| formula | space group | system | measured | functional | remark | result |
|---|---|---|---|---|---|---|
| graphite (carbon) | P6<sub>3</sub>/mmc, no. 194 | +1% biaxial strain parallel to (0001) | unstrained C (P63/mmc): volume = 8.82 Å³/atom (diffraction) | GFN1-xTB (tight binding) | - | volume 8.7 Å³/atom |
| thortveitite-type scandium disilicate | - | +1% biaxial strain parallel to (001) | - | DFT (PBEsol) | - | calculated smallest direct gap 4.538 eV |
| SnSi<sub>2</sub> | P3m1, no. 156 | - | - | PBEsol0 | - | calculated band gap 1.12 eV |
| PtNiSi2 | Pmc21 | -2% uniaxial strain along [010] | - | WC | - | density of states at the Fermi level 0.227 states/eV per atom |
| MnBi<sub>2</sub>Te<sub>4</sub> | R-3m, no. 166 | uniaxial strain ε = -3% along [11-20] | unstrained MnBi2Te4 (R-3m): band gap = 0.17 eV (single crystal, 30 K, infrared interband onset) | PBE+D3(BJ) | - | calculated band gap 0.18 eV |
| Hg<sub>2</sub>SO<sub>4</sub> (mercurous sulfate) | P2/c, no. 13 | -1% biaxial strain parallel to (001) | - | rev-vdW-DF2 | - | calculated band gap 1.89 eV |
| T1-phase NaNbO3 | Cmcm | -4.5% biaxial strain in the (001) plane | - | PET-MAD-S 1.6 (machine-learned potential) | - | energy relative to the unstrained cell 47.48 meV/atom; mean in-plane stress, positive in tension -15.77 GPa |
| Pb<sub>2</sub>BiNbO<sub>6</sub> | Amm2, no. 38 | uniaxial strain ε = +1% along [001] | - | DFT (PBE) | - | energy relative to the unstrained cell -0.064 meV/atom; uniaxial stress, positive in tension 0.138 GPa |
| GaB<sub>2</sub>N<sub>2</sub>P | Amm2, no. 38 | - | - | hybrid DFT (HSE06) | - | calculated band gap 1.61 eV |
| Tl<sub>3</sub>I<sub>2</sub>Br | P-6m2, no. 187 | - | - | DFT (PBE) | - | density 6.105 g/cm³; mean distance to the nearest neighbour 3.483 Å; lattice constant a 4.805 Å; lattice constant c 12.88 Å; mean distance from the I site to its 6 nearest neighbours 3.559 Å |
| GaAlP<sub>2</sub> | R3m, no. 160 | -1.5% biaxial strain parallel to (0001) | - | DFT (PBE) | - | volume 20.7 Å³/atom |
| SrNi2Sb2 | P-4m2 | - | - | r2SCAN+rVV10 | doubtful | density of states within about 0.2 eV of the Fermi level 0.489 states/eV per atom |
| MgCu<sub>2</sub>VO<sub>4</sub> | P-6m2, no. 187 | -0.5% biaxial strain parallel to (0001) | - | DFT (PBE) | doubtful | density of states within about 0.2 eV of the Fermi level 0.199 states/eV per atom; mean in-plane stress, positive in tension -1.093 GPa |
| Co<sub>7</sub>AuIn<sub>4</sub> | P-6m2, no. 187 | P = 8 GPa | - | DFT (PBEsol) | - | density of states within about 0.4 eV of the Fermi level 1.357 states/eV per atom; spin polarisation near the Fermi level -64.56 %; largest spin moment on one atom 1.490 μB |
| Mn3PtN | R-3m | +3% biaxial strain in the (10-10) plane, other dimensions held | - | DFT-LDA | - | density of states within about 0.4 eV of the Fermi level 1.272 states/eV per atom; largest spin moment on one atom 2.323 μB |
| HfNbC<sub>2</sub> | P4/mmm, no. 123 | - | - | WC | - | density of states within about 0.2 eV of the Fermi level 0.299 states/eV per atom |